At the r2SCAN level, NbPdSi in Pnma (axes b < a < c) shows a lattice constant a of 6.462 Å, a b-axis lattice constant of 3.753 Å and a lattice parameter c of 7.452 Å. In experiments on it, a = 6.43, b = 3.767, c = 7.444 Å (Guinier powder X-ray diffraction, on the paper's own axes).
At the r2SCAN level, tantalum in Im-3m, No. 229 (under a constant hydrostatic pressure of 8 GPa) shows a lattice constant a of 3.262 Å. In the lab, Ta (bcc, Im-3m) at ambient pressure shows a = 3.3 Å (bulk).